formula	symmetry	system	theory	remark	result	measured
Ga5As4Sb	Imm2	(100) surface, 8.2 Å film	PBE0@PBE	-	conduction band minimum below the vacuum level 3.39 eV	-
CuInSTe	R3m, #160	Ni on the Cu site (Ni(Cu)), 1 in 7	DFT (PBEsol)	-	density of electronic states g(E) within roughly 0.4 eV on either side of the Fermi level 0.298 states/eV per atom	-
GeSi₄C₄Sn	R3m, #160	B on the C site (B(C)) (site 3 of 4), 8.33% B	DFT (PBEsol)	-	density of electronic states g(E) within roughly 0.4 eV on either side of the Fermi level 0.107 states/eV per atom	-
Pd2Ga	Pnma	(001) surface, 3.9 Å film	PET-OMAD-S (machine-learned potential)	-	specific surface energy 1.61 J m⁻²	-
Ag₂IBr	P4/mmm, #123	-	WC	doubtful: it includes the strain energy of another functional's geometry	ΔE_mix vs. Fm3̄m AgBr and Fm3̄m AgI 5.802 meV/atom	-
In₂GaAs₂Sb	P3m1, #156	-	LAK	-	density of electronic states g(E) within roughly 0.4 eV on either side of the Fermi level 0.046 states/eV per atom	-
cubic BaSi₂	-	-	DFT (PBE)	-	calculated E_LUMO − E_HOMO 0.000 eV	-
Ga4AlAsP2Sb2	Cm	-	DFT-LDA	-	formation energy per atom -0.27 eV per atom	-
body-centered tetragonal In(001) surface	-	6.7 Å film	DFT (PBEsol)	-	specific surface energy 0.47 J m⁻²	In (I4/mmm): mean surface energy 0.674 J/m² (high temperature, near melting point)
alpha-PbO2-type GeO₂(100) surface	-	8.7 Å film	DFT-LDA	doubtful: it includes the strain energy of another functional's geometry	specific surface energy 1.86 J m⁻²	-
LaNi₂P₂(100) surface	I4/mmm, #139	5.9 Å film	DFT-LDA	-	density of electronic states g(E) within roughly 0.2 eV on either side of the Fermi level 0.826 states/eV per atom	-
gamma′-TiCo₃(111) surface	-	8.2 Å film	DFT (PBEsol)	-	magnetic moment per atom 0.74 Bohr magnetons per atom	-
NbWSi₄	C2/m, #12	-	DFT (PBE)	-	density of electronic states g(E) within roughly 0.4 eV on either side of the Fermi level 0.269 states/eV per atom	-
Ca2AgSi	Amm2	-	DFT-LDA	-	density of electronic states g(E) within roughly 0.2 eV on either side of the Fermi level 0.610 states/eV per atom; Fermi-surface average of vF 3.730 10⁵ m/s	-
Hf2Si2SeS	P4mm	Te substituting for S, 1 in 4	DFT (PBEsol)	-	calculated E_LUMO − E_HOMO 0.000 eV	-
NiAg₃(111) surface	Pm3̄m, #221	6.8 Å film	r2SCAN meta-GGA	-	electron work function 4.68 eV	-
alpha-PtO₂	P3̄m1, #164	isolated sheet, 3 layers	HSE06@PBE	-	conduction band minimum below the vacuum level 5.08 eV	-
In2S3	R-3m	sheet, 2 layers	HSE06 hybrid DFT	-	calculated band gap 1.76 eV	bulk In2S3 (β, I41/amd): band gap 2.1 eV (indirect)
4H-SiC	P6₃mc, #186	-	PET-MAD-S 1.6 (machine-learned potential)	-	volume per atom 10.4 Å^3/atom	SiC (R3m): volume 10.35 Å³/atom (diffraction)
LTO La₂CuO₄	-	neutral missing O atom (v(O)) (5-fold site), 28-atom cell	DFT (PBE)	-	density of electronic states g(E) within roughly 0.4 eV on either side of the Fermi level 0.110 states/eV per atom	-
3R-CaSi₂(112̄0) surface	R3̄m, #166	3.8 Å film	vdW-DF	-	specific surface energy 0.94 J m⁻²	-
CdZn₂Te₃	P6₃mc, #186	In on the Zn site (In(Zn)) (site 1 of 2), 1 in 12	r2SCAN meta-GGA	doubtful	substitution energy E_sub 1.04 eV	-
SiSn	F-43m	neutral Sn vacancy, 32-atom cell	DFT (PBEsol)	-	mean radial shift ⟨Δr⟩ of the defect's first neighbours (negative if inward) -0.704 Å; maximum atomic displacement in the host lattice 0.704 Å	-
K	Im-3m	(111) surface, 16.6 Å film	DFT (PBE)	doubtful	density of electronic states g(E) within roughly 0.2 eV on either side of the Fermi level 0.857 states/eV per atom	-
NbMoSe₄	P6̄m2, #187	-	PBE+D3(BJ)	-	density of electronic states g(E) within roughly 0.4 eV on either side of the Fermi level 0.394 states/eV per atom	-
SnPtS₄	C2/m, #12	As on the S site (As(S)) (next to 2 Pt and 1 Sn), 1 in 24	rev-vdW-DF2	doubtful	M_tot per cell 0.166 μ_B; highest spin magnetic moment among all atomic sites 0.021 μ_B	-
Sn₄S₅Se₃	Pm, #6	I on the Se site (I(Se)) (site 3 of 3), 1 in 6	PBE+D3(BJ)	doubtful	substitution energy E_sub -0.12 eV	-
Mg3CdZn2O6	P3m1	Ni substituting for Zn (site 1 of 2), 1 in 6	DFT (PBE)	doubtful: the moment doesn't fit the electron count, so bands are partly filled on this k-mesh	calculated width of the largest electronic gap close to EF 0.705 eV; calculated E_LUMO − E_HOMO 0.000 eV	-
Ni₂AsBi(112̄0) surface	P6̄m2, #187	3.8 Å film	DFT (PBEsol)	-	average nearest-neighbor distance 2.362 Å; z_max − z_min of the slab's atomic positions 2.858 Å; minimum nearest-neighbour distance 2.295 Å	-
Ti₃Cr₃S(010) surface	Cm, #8	11.4 Å film	DFT-LDA	doubtful	electron work function 3.48 eV	-
A15 Zr₃Sn	Pm3̄n, #223	Ge on the Sn site (Ge(Sn)), 25% Ge	r2SCAN meta-GGA	-	lattice parameter a 5.598 Å; ⟨d⟩ from the doped site to its 12 NNs 3.050 Å; volumetric strain based on volume per atom -2.032 %	-
CoSi₂(112̄0) surface	P3̄m1, #164	4.2 Å film	DFT (PBE)	-	calculated band gap 0.00 eV	-